CsKH2I4 in I422 was studied in TPSSh, where its V/N equals 42 Å3/atom.
Within SevenNet-0 (machine-learned potential), full-Heusler FeCo2Ge (+2.4% [110] uniaxial strain) is found to have a V/N of 12 Å3/atom.
RuAl2 in I4/mmm (-1.5% [110] uniaxial strain) was studied in DFT (PBEsol), where its V/N equals 14 Å3/atom.
Li2CdGeS3Se in Cm was studied in DFT (PBEsol), where its V/N equals 21 Å3/atom.
Within DFT (r2SCAN), In3Ga2AlSb6 in Pmm2 is found to have a V/N of 32 Å3/atom.
In3Al4P7 in R3m (+1.2% uniaxial strain along [1-100]) was studied in DFT (r2SCAN), where its V/N equals 23 Å3/atom.
BeZn3Te4 in I-42m (-1% biaxial strain in the (001) plane) was studied in DFT (r2SCAN), where its V/N equals 27 Å3/atom.
LiHfNO in P-6m2 was studied in DFT (LDA), where its V/N equals 12 Å3/atom.
BeMg3Se2Te2 in Pmm2 was studied in r2SCAN+D3(BJ), where its V/N equals 27 Å3/atom.
Within DFT (LDA), RbNa2H3 in Immm is found to have a V/N of 17 Å3/atom.
Within DFT (r2SCAN), B1 ZrN (-2.4% [001] uniaxial strain) is found to have a V/N of 12 Å3/atom. In experiments on unstrained ZrN (Fm-3m), the volume is 11.99 Å³/atom (diffraction).
Within mBEEF, Rb3K2AgBiSb in R3m is found to have a V/N of 41 Å3/atom.
Within vdW-DF-cx, Rb2NaIrO6 in Fm-3m is found to have a V/N of 15 Å3/atom.
FrScSe2 in R-3m was studied in DFT (r2SCAN), where its V/N equals 30 Å3/atom.
Within BLYP, CuAl3 in C2/m is found to have a V/N of 16 Å3/atom.
Be3ZnS3Se in P3m1 was studied in B3LYP, where its V/N equals 17 Å3/atom.